We ran r2SCAN+rVV10 on the (116) surface of SnO (Cmce) and found that its surface energy is 0.31 J/m².

We ran linear response in r2SCAN on SrPd4Al8 (I4/mmm) and found that its electron-phonon coupling λ is 0.26.

We ran r2SCANh on Ca2YNbO6 (P21/c) (remark: without LO-TO splitting) and found that its highest zone-center phonon frequency is 783 cm⁻¹.

We ran DFT (r2SCAN) on MnIr2(111) (Cm) and found that its surface energy is 2.39 J/m².

When Cu3Sn (Cmcm) is calculated with DFT (r2SCAN), the formation energy is 0.03 eV per atom. In the lab, Cu3Sn (phase not stated) shows a formation enthalpy of -8 kcal/mol.

When LiCu4FeO8 (F-43m) is calculated with r2SCAN+U, the net magnetic moment is 0.21 μB per atom.

When full-Heusler Fe2TiSi is calculated with hybrid DFT (HSE06), the theoretical band gap is 1.93 eV. In the lab, Fe2TiSi (full Heusler L2_1, Fm-3m) shows a band gap of 0.4 eV (film, 300 K, optical absorption).

We ran DFT (r2SCAN) on CuAl5 (P4/mmm) and found that its formation energy is -0.06 eV per atom.

We ran DFT (r2SCAN) on BaTaSe3 (P63/mmc) and found that its bulk modulus is 48 GPa.

We ran DFT (r2SCAN) on ErIrGe(100) (Pnma) and found that its surface energy is 1.56 J/m².

We ran r2SCAN with the coupling to phonons on BaIn (Cmcm) and found that its Sommerfeld coefficient γ in r2SCAN, with any correction for spin-orbit coupling is 1.64 mJ/(mol K²).

We ran r2SCAN+rVV10 on the (011) surface of SrSeO4 (P21/c) and found that its surface energy is 0.50 J/m².

When Ta2Ni3Si Laves phase is calculated with DFT (PBEsol), the volume is 12.6 Å³ per atom.

When Cu3MgV4O14 (P1) is calculated with Boltzmann equation in the hybrid HSE06 (remark: without scattering by spins), the ratio of the lattice thermal conductivity in HSE06 at 300 K in the best direction to that in the worst is 2.34, the lattice thermal conductivity in HSE06 at 300 K in the worst direction is 1.08 W/(m K) and the mean lattice thermal conductivity at 300 K by the Boltzmann equation in HSE06 is 1.93 W/(m K).

When ZnMnSnO4 (P4122) (temperature: 300) is calculated with r2SCAN+U (remark: without scattering by spins), the lattice thermal conductivity in its best direction at 300 K by the Boltzmann equation in r2SCAN+U is 12.26 W/(m K), the mean lattice thermal conductivity with one isotope of each element at 300 K by the Boltzmann equation in r2SCAN+U is 12.15 W/(m K), the lattice thermal conductivity along a at 300 K by the Boltzmann equation in r2SCAN+U is 11.90 W/(m K), the lattice thermal conductivity along b at 300 K by the Boltzmann equation in r2SCAN+U is 11.90 W/(m K) and the lattice thermal conductivity along c at 300 K by the Boltzmann equation in r2SCAN+U is 12.26 W/(m K).

When Y8As3S4 (C2/m) is calculated with DFT (r2SCAN), the volume is 23.8 Å³ per atom.

We ran hybrid DFT (HSE06) on NaBaSbSe3 (P21/c) and found that its theoretical least direct gap is 2.26 eV, its density is 4.65 g/cm³ and its energy above competing phases is -5 meV/atom.

We ran anisotropic Eliashberg theory in r2SCAN on Hf4ON (P21/c) and found that its superconducting temperature by anisotropic Eliashberg theory in r2SCAN is 0.5 K.

When MgGeAs2 (I-42d) is calculated with HSEsol, the theoretical band gap is 1.58 eV.

We ran DFT (r2SCAN) on Ti2Ni (Fd-3m) and found that its volume is 14.8 Å³ per atom. Measurements on it find a volume of 15.11 Å³/atom (diffraction).

When SrBiMn2O6 (I4mm) is calculated with r2SCAN+rVV10, the ratio of the second-greatest to the greatest of the three principal plasma energies is 0.92, the share of sunlight that a flat surface absorbs is 72 %, the transmittance of daylight through a film 10 nm thick is 81 %, the plasmonic quality −ε1/ε2 at 633 nm is 0.00, the reflectance at 633 nm is 19 % and the contrast of the reflectance between polarisations at 633 nm is 5 points.

When the (201) surface of B20 PtAl (P213) is calculated with DFT (r2SCAN), the work function is 4.93 eV.

We ran DFT (r2SCAN) on SrTe3O8 (P42/m) and found that its bulk modulus is 97 GPa.

When Li2HgSiTe4 (I-42m) is calculated with strained cells' levels (r2SCAN, without spin-orbit coupling), the holes' deformation potential is 1.6 eV.